Calculated properties

[EAM (force field)] Re (P6_3/mmc), uniaxially strained by +3% along [0001]: frequency of the lowest Γ-point optical mode (negative values denote imaginary frequencies) = 84.40 cm^-1
[PET-MAD-S 1.6 (machine-learned potential)] Hf2Zr2Si3Ge (Pm), -1.2% biaxial strain in the (001) plane: cell volume per atom = 17 A^3/atom
[DFT (PBEsol)] NbMnC (I-4m2): density of states within about 0.2 eV of the Fermi energy = 0.714 states/eV per atom, spin polarization ratio near the Fermi energy = -22.07 %, highest spin magnetic moment among all atomic sites = 2.156 μ_B
[DFT (PBE)] Nb4TaCrN6 (P3m1): ρ_calc = 9.041 g cm⁻³, mean NN distance = 2.196 Å, a-axis length = 2.934 Å, c-axis length = 16.97 Å, average Cr-site bond length (6 nearest neighbors) = 2.126 Å
[DFT (PBEsol)] Zr2MgO5 (Cmcm), under biaxial strain of -0.75% in the (001) plane: strain-induced change in total energy = 1.783 meV per atom, direction-averaged in-plane stress σip (positive for tension) = -2.606 GPa
[DFT (LDA)] GaP (R-3m), under 12 GPa pressure: cell volume per atom = 18 A^3/atom [experimental value: GaP (F-43m) at ambient pressure: volume 20.24 Å³/atom (diffraction)]
[DFT (PBEsol)] Al2NP (R3m), uniaxially strained by -1% along [1-100]: mean transverse normal strain = 0.265 %
[DFT (PBEsol)] Cd2SSe (C2/m): average Cd-site bond length (6 nearest neighbors) = 2.759 Å
[DFT (PBEsol)] Na4Br3Cl (Pm-3m), at 1.5 GPa: static relative permittivity = 6
[rSCAN] WTiSi4 (Amm2) (remark: doubtful: it includes the strain energy of another functional's geometry): ΔHf = -0.2 eV per atom
[RPBE] SnNbPb2O6 (P4/mmm): ΔHf = -1.5 eV per atom
[r2SCAN+rVV10] InTe (P-6m2) (remark: without LO-TO splitting): maximum zone-center phonon frequency (no LO-TO splitting) = 206 cm^-1